Formula  Symmetry  System  Theory  Remark  top zone-centre optical mode [1/cm]  lab value
Mg2 S1 Se1  R-3m, #166  -  DFT-PBEsol  without LO-TO splitting  344  -
Al1 As3 B3 Sb1  Pm, #6  -  DFT (r2SCAN)  without LO-TO splitting  653  -
zinc-blende BP  F-43m, #216  applied [001]–[110] shear of +1.5%  DFT-PBEsol  without LO-TO splitting  818  unstrained BP (zinc blende, F-43m): highest zone-centre phonon = 794 cm⁻¹ (300 K, Raman scattering)
Hf2ZrSSe5  Cm  +2% biaxial strain in the (001) plane  HSE06+D3  without LO-TO splitting  287  -
Be1 H1 Sb1 Sr1  P3m1, #156  -  DFT (r2SCAN)  without LO-TO splitting  1512  -
B1 F1 Se1  Amm2, #38  -  PET-MAD-S 1.6+D3(BJ) (machine-learned potential)  without LO-TO splitting  1334  -
Nb1 Te1  P6_3/mmc, #194  -  DFT-PBEsol  without LO-TO splitting  211  -
ZnCdSe2  P-4m2  -  vdW-DF-C09  without LO-TO splitting  225  -